ilmenite-type zinc metatitanate (R-3) | LDA (remark: without LO-TO splitting) | highest Γ-point phonon frequency: 706 cm⁻¹
cubic perovskite lead metastannate (Pm-3m) | r2SCANh | calculated band gap: 2.97 eV; vs measured: PbSnO3 (Fd-3m): band gap 2.8 eV (powder, UV-vis diffuse reflectance)
O8V3W (Cmmm) | SevenNet-l3i5 (machine-learned potential) | arithmetic mean of the Voigt and Reuss shear moduli: 71.22 GPa | Young's modulus (Voigt–Reuss–Hill average): 191.7 GPa
InSbSeTe2, atomically thin sheet | revTPSS (remark: doubtful) | valence band maximum below the vacuum level: 4.99 eV
Mg3Sb2 (P-3m1) | BLYP+D3(BJ) | arithmetic mean of the Voigt and Reuss shear moduli: 23.54 GPa | Young's modulus (Voigt–Reuss–Hill average): 60.88 GPa | elastic stiffness c11: 85.42 GPa | elastic stiffness c12: 43.53 GPa | elastic stiffness c13: 23.18 GPa; vs measured: shear modulus 15.7 GPa (resonant ultrasound spectroscopy), Young's modulus 41 GPa (approximate value)
orthorhombic LaYO3 (Pnma), started as Pnma | LAK (remark: doubtful: it includes the strain energy of another functional's geometry) | energy per atom referenced to the Cm structure: -37.32 meV/atom
Br6CaLaNa (P312) | PET-MAD-S 1.6 (machine-learned potential) | arithmetic mean of the Voigt and Reuss shear moduli: 10.99 GPa | Young's modulus (Voigt–Reuss–Hill average): 28.52 GPa | elastic stiffness c11: 35.82 GPa | elastic stiffness c12: 17.66 GPa | elastic stiffness c13: 17.75 GPa | elastic stiffness c33: 33.76 GPa
Al3InO6 (Cm), +1.6% equibiaxial strain in (010) | r²SCAN | calculated lowest direct bandgap: 4.078 eV
C5Ge2Si4Sn3 (Cm), -2.4% equibiaxial strain in (001) | PBEsol | cell length a: 12.94 angstrom | unit cell dimension b: 3.093 angstrom | c: 10.20 angstrom | crystal density: 5.485 g/cm3 | mean distance to the closest neighbouring atom: 2.026 angstrom | shortest center-to-vertex distance in the C coordination polyhedron: 1.833 angstrom
NbPb2Si2Ti3 (Pmmm), P = 16 GPa | SCAN | DOS within ~0.2 eV of E_F: 0.558 states/eV per atom
In2GaAs2Sb (P-3m1), -1.6% biaxial strain in the (0001) plane | PBE | DOS within ~0.2 eV of E_F: 0.470 states/eV per atom | average in-plane stress (tensile positive): -1.114 GPa
IrRu (P4/mmm), sheared by +1.5% between the [001] and [110] axes | revPBE | DOS within ~0.2 eV of E_F: 0.959 states/eV per atom | average v_F: 6.574 10⁵ m/s | strain energy per atom: 2.609 meV/atom | shear stress σ_s: 3.919 GPa
germanium(IV) oxide (GeO2) (Fm-3m) | PBE | crystal density: 6.147 g/cm3 | mean distance to the closest neighbouring atom: 2.094 angstrom | cell length a: 4.835 angstrom | minimum distance from Ge to any other atom: 2.094 angstrom; vs measured: GeO2 (α, tetragonal, P42/mnm): density 6.239 g/cm³ (293 K)
BiMnTe3 (C2/m) | HSE06 | maximum site-projected spin moment: 3.863 Bohr magnetons
AlB3Mo (Cm) | PBE (remark: doubtful: it includes the strain energy of another functional's geometry) | enthalpy of formation: -0.06 eV per atom
cubic perovskite magnesium metastannate | PBEsol | arithmetic mean of the Voigt and Reuss shear moduli: 70.72 GPa | Young's modulus (Voigt–Reuss–Hill average): 183.8 GPa | elastic stiffness c11: 305.9 GPa | elastic stiffness c12: 75.82 GPa | elastic stiffness c44: 50.51 GPa
GaIn5P6 (P-4m2) | PET-OMat-S+D3(BJ) (machine-learned potential) | enthalpy of formation: -0.21 eV per atom
Cd2HfO6Ti (R3), +2% equibiaxial strain in (0001) | rev-vdW-DF2 | calculated lowest direct bandgap: 2.273 eV
Cd4S2SeTe (Cm) | PBEsol | calculated band gap: 0.40 eV
MnPtTe2 (Imm2), +3.6% equibiaxial strain in (001) | PBEsol | magnetization M: 0.91 μB per atom
MgO6Zn5 (P3m1), +1.5% equibiaxial strain in (10-10) | rigid-ion Morse (force field) | volume: 11.8 Å^3/atom
SSe2Sn4Te (Pmm2), +2% equibiaxial strain in (001) | PBEsol | cell length a: 4.293 angstrom | unit cell dimension b: 6.129 angstrom | c: 8.366 angstrom | crystal density: 5.978 g/cm3 | mean distance to the closest neighbouring atom: 2.904 angstrom | shortest center-to-vertex distance in the Sn coordination polyhedron: 2.807 angstrom
Co2Pd (P-3m1), -3% biaxial strain in the (0001) plane | PBEsol | DOS within ~0.2 eV of E_F: 0.773 states/eV per atom | average v_F: 4.160 10⁵ m/s | spin polarization around the Fermi energy: -54.35 % | maximum site-projected spin moment: 1.713 Bohr magnetons | strain energy per atom: 34.20 meV/atom | average in-plane stress (tensile positive): -16.35 GPa
silicon(IV) oxide (SiO2) (I4/mmm), -3% strain along [100], no Poisson relaxation | PET-OMAD-S (machine-learned potential) | strain energy per atom: 2.857 meV/atom | uniaxial stress (tension positive): -1.226 GPa